formula  symmetry  case  theory  remark  result  expt.
TiOsFeAl  #216  +1.2% biaxial strain in the (001) plane  hybrid DFT (HSE06)  -  net moment 0.70 μB/atom  -
ZnGa2S2TeSe  #1  -  rMS-RPBEl  -  mean electron mass 0.19 m_e  -
Ni2AuIn  P4/mmm  +0.75% biaxial strain in the (100) plane  LAK  -  density of states within about 0.2 eV of the Fermi level 0.304 states/eV per atom; mean Fermi velocity 3.970 10⁵ m/s  -
Ti3Pt  #221  -  DFT (r2SCAN)  -  lowest optical phonon at the zone centre (negative if imaginary) 102.1 cm⁻¹  -
Ca3CoO  #221  -  hybrid DFT (HSE06)  doubtful  energy of formation -1.07 eV/atom  -
TaWS2Te2  #156  -  r2SCAN+D3(BJ)  -  volume 22.0 Å³/atom  -
ZrS3  Cmcm  +0.5% uniaxial strain along [001]  rev-vdW-DF2  -  energy relative to the unstrained cell 0.195 meV/atom; uniaxial stress, positive in tension 0.685 GPa  -
ThSnTe3  #11  -  MS1  -  volume 33.6 Å³/atom  -
lead metaantimonate  #51  -  hybrid DFT (HSE06)  -  calculated band gap 3.26 eV  PbSb2O6 (P-31m): optical gap = 3.54 eV (taking the edge as indirect, at an unstated temperature, by diffuse reflectance, on a powder)
BaLuCuFeO5  #99  +0.75% uniaxial strain along [110]  hybrid DFT (HSE06)  not the ground state  largest spin moment on one atom 4.140 μB  -
Y3Rh2AuIn3  #189  -  WC  -  calculated band gap 0.00 eV  -
CsRbOsO4  #5  -  hybrid DFT (HSE06)  -  calculated band gap 2.47 eV  -
MnRh2Al4  #123  on the lattice of MnRh2Cd4  DFT (r2SCAN)  -  net moment 0.00 μB/atom  -
Ti5Sn  Cmmm  -  r2SCAN+SOC  -  energy of formation -0.21 eV/atom  -
Zn2AlNO2  #36  -  hybrid DFT (HSE06)  -  calculated band gap 3.27 eV  -
InAl3P3As  #156  on the lattice of GaAl3P3As  GFN1-xTB (tight binding)  -  shear modulus (Hill average) 26.88 GPa; Young's modulus (Hill average) 72.73 GPa; elastic constant C11 122.8 GPa; elastic constant C12 70.42 GPa; elastic constant C13 52.95 GPa; elastic constant C33 142.6 GPa  -